First-principles data

## ZrCu2Sn (P63/mmc)
PET-OMat-S (machine-learned potential) results
elastic constant C44: 54.49 GPa
Poisson's ratio (Hill average): 0.341
longitudinal speed of sound in a polycrystal: 4.562 km/s
transverse speed of sound in a polycrystal: 2.243 km/s
elastic Debye temperature: 290.8 K

## In5RhSc (P4/mmm)
LDA+U+SOC results
calculated band gap: 0.0 eV

## TlInSe (C2/m)
PET-MAD-S 1.6 (machine-learned potential) results
formation energy: -0.4 eV per atom

## Te2Se (R3m)
PET-MAD-S 1.6+D3(BJ) (machine-learned potential) results
volume: 31 Å³ per atom

## Ca2LaInS4 (P2/m), +1.2% biaxial strain in the (001) plane
HSE06 results
calculated band gap: 0.5 eV

## Al4Pd5Y (P4/mmm), +1.5% strain along [100], no Poisson relaxation
HSE06 results
remark: doubtful: differences from other cells or methods may come from unequal k-meshes, smearings or other settings
energy relative to the unstrained cell: 1.812 meV/atom
uniaxial stress, positive in tension: 2.144 GPa

## CdHg5S2Te4 (P3m1)
SG4 results
calculated band gap: 0.0 eV

## CoAu2CuIn2 (P3m1)
PBEsol results
density: 12.78 g/cm³
mean distance to the nearest neighbour: 2.643 Å
lattice constant a: 4.473 Å
lattice constant c: 5.592 Å
mean distance from the Co site to its 11 nearest neighbours: 2.814 Å

## AlLiPdZr (P42/mmc)
LDA results
remark: doubtful: it includes the strain energy of another functional's geometry
energy relative to the F-43m order: 154.2 meV/atom

## CoCu2Sc3 (P4/mmm)
vdW-DF-C09 results
density of states within about 0.2 eV of the Fermi level: 0.750 states/eV per atom
spin polarisation near the Fermi level: -3.20 %
largest spin moment on one atom: 0.230 μB

## Ni4UZn (F-43m), +1.6% isotropic strain within the (001) plane
PBEsol results
reflectance at 589 nm: 60.74 %
refractive index at 589 nm: 3.703
extinction coefficient at 589 nm: 3.951
refractive index at 193 nm: 1.319
extinction coefficient at 193 nm: 2.488

## pyrite platinum dinitride
LDA results
calculated smallest direct gap: 1.910 eV

## AlCo2Ir2Ti2Zn (P-4m2)
SevenNet-0 (machine-learned potential) results
volume: 14 Å³ per atom

## Br6PdTe2 (P-1), 2 GPa
r2SCAN+D3(BJ) results
hole mass (harmonic mean over directions): 0.878 m_e

## BeSe2TeZn2 (P3m1), (10-10) biaxial strain, ε∥ = +2.25%, ε⊥ = 0
TM results
hole mass (harmonic mean over directions): 0.326 m_e

## CdHgZn2S4 (P1)
PET-OMat-S (machine-learned potential) results
volume: 23 Å³ per atom

## Mg2Pb6SSe6Te (I4mm)
r²SCAN results
formation energy: -0.8 eV per atom

## As2CuGa3Se2 (P-4m2)
HSE06 results
calculated smallest direct gap: 0.945 eV
hole mass (harmonic mean over directions): 0.203 m_e

## Cu4ZrSnSe6 (Cm)
MACE-MPA-0 (machine-learned potential) results
bulk modulus: 51 GPa

## Fe5Pt2 (C2/m)
PBEsol results
calculated band gap: 0.0 eV

## As2V3 (P4/m)
rSCAN results
remark: doubtful
density of states within about 0.4 eV of the Fermi level: 0.613 states/eV per atom
spin polarisation near the Fermi level: 10.38 %
largest spin moment on one atom: 1.934 μB

## HfSn2ZrS8 (C2/m)
r²SCAN results
mean distance from the Zr site to its 6 nearest neighbours: 2.585 Å

## Al3N7Sc4 (R3m)
PET-OMAD-S (machine-learned potential) results
formation energy: -1.7 eV per atom

## InAl4P4Sb (R3m), +2% biaxial strain in the (0001) plane
HSE06 results
calculated band gap: 1.1 eV

## CoIrV2 (R-3m)
r²SCAN results
remark: not the ground state; doubtful
formation energy: -0.3 eV per atom

## Mo15Se19Sn2 (R-3c), -2% isotropic strain within the (0001) plane
r²SCAN results
volume: 22 Å³ per atom

## CoGaO6Sr (P312)
PET-OMat-S (machine-learned potential) results
volume: 13 Å³ per atom

## hcp cobalt metal
PBEsol results
volume: 10 Å³ per atom
measured: volume 11.07 Å³/atom (diffraction)

## LaCoO3 (lanthanum cobaltate) (Imma), 6 GPa
SOGGA results
magnetic moment: 0.2 μB per atom
measured: LaCoO3 (phase not stated): saturation moment per atom 0.12 μB (10 K, tensile-strained epitaxial film on LSAT(110), magnetization curve)

## NbMn2Ga (Fm-3m)
MACE-MPA-0 (machine-learned potential) results
formation energy: -0.2 eV per atom

## Nb7Ru (Im-3m), +4.5% axial strain in the [001] direction
HSE06 results
volume: 17 Å³ per atom

## Cd5FeY (P4/mmm), (110) biaxial strain, ε∥ = +1.6%, ε⊥ = 0
HSE12 results
remark: not the ground state
density of states within about 0.4 eV of the Fermi level: 0.432 states/eV per atom
largest spin moment on one atom: 3.193 μB